Computed values

| formula | symmetry | system | functional | remark | result | observed |
|---|---|---|---|---|---|---|
| boron nitride | P$\bar{6}$m2 | (0001)-plane biaxial strain: +1.5% | GFN1-xTB (tight binding) | doubtful | CBM effective mass 1.55 mₑ | - |
| Nb$_{2}$TaSrC$_{6}$ | Cm | - | GGA-PBE | - | smallest first-neighbour distance of strontium 2.714 angstrom; distance from Sr to its farthest first-shell neighbor 2.799 angstrom | - |
| In$_{2}$NAs | P3m1 | (0001)-plane biaxial strain: +1% | GGA-PBEsol | - | calculated band gap E$_{g}$ 0.00 eV | - |
| Sn$_{3}$CGe$_{2}$ | P3m1 | - | GGA-PBEsol | - | density 5.882 g cm⁻³; mean nearest-neighbor separation 2.419 angstrom; unit-cell parameter a 4.063 angstrom; c lattice constant 10.14 angstrom; average Sn-site bond length (first coordination sphere) 2.490 angstrom | - |
| SnC$_{3}$Si | R3m | - | PET-MAD-S 1.6 (machine-learned potential) | without LO-TO splitting | maximum zone-center phonon frequency (no LO-TO splitting) 1130 cm^-1 | - |
| stannite copper cadmium tin selenide | I$\bar{4}$2m | - | SevenNet-l3i5 (machine-learned potential) | - | cell volume per atom 25.4 Å3/atom | volume 24.26 Å³/atom (diffraction) |
| wurtzite cadmium(II) selenide | - | - | WC | - | cell volume per atom 28.1 Å3/atom | volume 28.05 Å³/atom (diffraction) |
| Al$_{2}$Mn$_{21}$B$_{6}$ | Fm$\bar{3}$m | - | GGA-PBE | - | total magnetic moment per atom 0.73 μB per atom | - |
| ordered In$_{1.5}$Al$_{0.5}$O$_{3}$ | R3 | - | revPBE | doubtful: it includes the strain energy of another functional's geometry | formation energy from the elements -1.69 eV/atom | - |
| W3MoSe8 | Pmm2 | +1.2% uniaxial strain along [010] | GFN1-xTB (tight binding) | - | cell volume per atom 19.3 Å3/atom | - |
| t-zirconium oxide | - | uniaxial strain ∥ [100]: -1% | rigid-ion Morse (force field) | doubtful: this method may have relaxed the cell to another structure than the given one | cell volume per atom 11.0 Å3/atom | unstrained ZrO2 (P42/nmc): volume 11.16 Å³/atom (diffraction) |
| GeSi9 | R3m | - | PET-OMAD-S (machine-learned potential) | without LO-TO splitting | maximum zone-center phonon frequency (no LO-TO splitting) 500 cm^-1 | - |